alpha-molybdenum ditelluride was studied in DD-r2SCANH with spin-orbit coupling, where its calculated energy gap equals 1.14 eV. Measurements on it find a band gap of 0.85 eV (ionic gate spectroscopy).